DFT results

DFT (PBE) run on YAlO₃ (No. 167), under biaxial strain of +1% in the (0001) plane finished: volume = 10.5 Å³ per atom [expt.: unstrained YAlO3 (P63/mmc): volume 12.34 Å³/atom (diffraction)]
DFT (PBE) run on IrPt₂NiSi₄ (No. 6), at 4 gigapascals finished: volume = 14.1 Å³ per atom